We ran PBEsol+D3(BJ) on Cd2AsCl in P3m1 (remark: doubtful: it relaxed to a cell whose proportions differ from the given one's by over 8%; without LO-TO splitting) and found that its highest phonon wavenumber at q = 0 (without LO–TO splitting) is 221 cm⁻¹.
We ran Stillinger-Weber (force field) on trigonal S1 Te1 Zn2 in P3m1 (-2.25% biaxial strain in the (11-20) plane) (remark: without LO-TO splitting) and found that its highest phonon wavenumber at q = 0 (without LO–TO splitting) is 430 cm⁻¹.
Measurements on unstrained SiC (3-layer polytype, F-43m) find a highest zone-centre phonon of 795 cm⁻¹ (Raman). When 4H-SiC in P63mc (+1% uniaxial strain along [0001]) is calculated with GGA-PBE (remark: without LO-TO splitting), the highest phonon wavenumber at q = 0 (without LO–TO splitting) is 880 cm⁻¹.
When rhombohedral Al5 As3 P2 in R3m is calculated with PBE+D3 (remark: without LO-TO splitting), the highest phonon wavenumber at q = 0 (without LO–TO splitting) is 454 cm⁻¹.
When CdI2-type MgI2 in P-3m1 (+1.6% biaxial strain in the (0001) plane, other dimensions held) is calculated with rVV10 (remark: without LO-TO splitting), the highest phonon wavenumber at q = 0 (without LO–TO splitting) is 239 cm⁻¹.
We ran PET-MAD-S 1.6 (machine-learned potential) on GaSbSeTe2 in Imm2 (remark: without LO-TO splitting) and found that its highest phonon wavenumber at q = 0 (without LO–TO splitting) is 151 cm⁻¹.
When tetragonal tantalum niobium carbide (TaNbC₂) in P4/mmm is calculated with GGA-PBE (remark: without LO-TO splitting), the highest phonon wavenumber at q = 0 (without LO–TO splitting) is 597 cm⁻¹.
When monoclinic lithium palladium iron oxide (LiPd₂FeO₄) in C2/m is calculated with PET-OMat-S (machine-learned potential) (remark: without LO-TO splitting), the highest phonon wavenumber at q = 0 (without LO–TO splitting) is 605 cm⁻¹.
When tetragonal intermetallic RuRhTi₂ in P4/mmm is calculated with PET-OMat-S (machine-learned potential) (remark: without LO-TO splitting), the highest phonon wavenumber at q = 0 (without LO–TO splitting) is 267 cm⁻¹.
When orthorhombic Ba1 O2 S1 Ti1 in Pmm2 (-2.4% biaxial strain in the (010) plane) is calculated with GGA-PBEsol (remark: without LO-TO splitting), the highest phonon wavenumber at q = 0 (without LO–TO splitting) is 762 cm⁻¹.
In the lab, unstrained Y2O3 (Ia-3) shows a highest zone-centre phonon of 592 cm⁻¹ (powder, Raman). We ran GGA-PBE on rhombohedral yttrium oxide (Y₂O₃) in R-3c (on the lattice of In2O3) (remark: without LO-TO splitting) and found that its highest phonon wavenumber at q = 0 (without LO–TO splitting) is 650 cm⁻¹.
When rhombohedral beryllium zinc selenide (Be₃ZnSe₄) in R3m is calculated with GGA-PBEsol (remark: without LO-TO splitting), the highest phonon wavenumber at q = 0 (without LO–TO splitting) is 560 cm⁻¹.
When GaP (F-43m) at ambient pressure is measured, the highest zone-centre phonon is 364.2 cm⁻¹ (far-infrared ellipsometry). We ran LDA on rhombohedral gallium phosphide (GaP) in R-3m (at 8 GPa) (remark: without LO-TO splitting) and found that its highest phonon wavenumber at q = 0 (without LO–TO splitting) is 507 cm⁻¹.
We ran EAM (force field) on orthorhombic intermetallic Fe₂CoPd₃Ni₂ in Amm2 (remark: without LO-TO splitting) and found that its highest phonon wavenumber at q = 0 (without LO–TO splitting) is 258 cm⁻¹.
When trigonal Al6 N5 P1 in P3m1 is calculated with PET-OMAD-S (machine-learned potential) (remark: without LO-TO splitting), the highest phonon wavenumber at q = 0 (without LO–TO splitting) is 814 cm⁻¹.
We ran PET-MAD-S 1.6 (machine-learned potential) on a two-dimensional crystal of tantalum tungsten sulfide (TaWS₄) (+3% biaxial strain in its plane) (remark: without LO-TO splitting) and found that its highest phonon wavenumber at q = 0 (without LO–TO splitting) is 381 cm⁻¹.
We ran PET-OMat-S (machine-learned potential) on orthorhombic C1 N4 Ta2 Zr3 in Amm2 (remark: without LO-TO splitting) and found that its highest phonon wavenumber at q = 0 (without LO–TO splitting) is 572 cm⁻¹.
We ran MACE-MPA-0 (machine-learned potential) on tetragonal intermetallic Mn₂Au₃Ni₃ in P-4m2 (remark: without LO-TO splitting) and found that its highest phonon wavenumber at q = 0 (without LO–TO splitting) is 228 cm⁻¹.
Experimentally, unstrained CdTe (F-43m) has a highest zone-centre phonon of 141 cm⁻¹ (Raman scattering). When zinc-blende CdTe in F-43m (on the lattice of HgTe) is calculated with AM05 (remark: without LO-TO splitting), the highest phonon wavenumber at q = 0 (without LO–TO splitting) is 135 cm⁻¹.
We ran GGA-PBEsol on YInF6 in P4/mmm (remark: without LO-TO splitting) and found that its highest phonon wavenumber at q = 0 (without LO–TO splitting) is 556 cm⁻¹.
We ran GGA-PBE on rhombohedral yttrium gallium oxide (YGaO₃) in R32 (remark: without LO-TO splitting) and found that its highest phonon wavenumber at q = 0 (without LO–TO splitting) is 606 cm⁻¹.
When orthorhombic barium lead hafnium oxide (BaPbHf₂O₆) in Pmm2 (+0.8% uniaxial strain along [001]) is calculated with GGA-PBEsol (remark: without LO-TO splitting), the highest phonon wavenumber at q = 0 (without LO–TO splitting) is 744 cm⁻¹.
When rhombohedral lead aluminum zirconium oxide (PbAl₂ZrO₆) in R32 is calculated with SevenNet-l3i5 (machine-learned potential) (remark: without LO-TO splitting), the highest phonon wavenumber at q = 0 (without LO–TO splitting) is 740 cm⁻¹.
When trigonal indium gallium aluminum nitride (InGaAlN₃) in P3m1 is calculated with PET-OMat-S (machine-learned potential) (remark: without LO-TO splitting), the highest phonon wavenumber at q = 0 (without LO–TO splitting) is 725 cm⁻¹.
When monoclinic Ge1 Hf1 O4 in C2/m (on the lattice of HfTiO4) is calculated with r²SCAN (remark: without LO-TO splitting), the highest phonon wavenumber at q = 0 (without LO–TO splitting) is 938 cm⁻¹.
When MgCu2 in Fd-3m is calculated with rVV10 (remark: without LO-TO splitting), the highest phonon wavenumber at q = 0 (without LO–TO splitting) is 298 cm⁻¹.
We ran SevenNet-0 (machine-learned potential) on trigonal nickel zinc indium phosphide (NiZnInP) in P3m1 (remark: without LO-TO splitting) and found that its highest phonon wavenumber at q = 0 (without LO–TO splitting) is 356 cm⁻¹.
When tetragonal calcium barium zirconium oxide (CaBaZr₂O₆) in P4mm is calculated with SevenNet-l3i5 (machine-learned potential) (remark: without LO-TO splitting), the highest phonon wavenumber at q = 0 (without LO–TO splitting) is 747 cm⁻¹.
When cubic Hf1 Nb1 O6 Pb1 Sr1 in F-43m is calculated with MACE-MPA-0 (machine-learned potential) (remark: without LO-TO splitting), the highest phonon wavenumber at q = 0 (without LO–TO splitting) is 697 cm⁻¹.
When trigonal intermetallic PtCuAl₃ in P3m1 (-1% biaxial strain in the (0001) plane) is calculated with r²SCAN (remark: without LO-TO splitting), the highest phonon wavenumber at q = 0 (without LO–TO splitting) is 374 cm⁻¹.
We ran GGA-PBEsol on Pd2LiBi in Fm-3m (remark: without LO-TO splitting) and found that its highest phonon wavenumber at q = 0 (without LO–TO splitting) is 306 cm⁻¹.
We ran GGA-PBEsol on trigonal Hg2 Se3 Te3 Zn4 in P3m1 (remark: without LO-TO splitting) and found that its highest phonon wavenumber at q = 0 (without LO–TO splitting) is 227 cm⁻¹.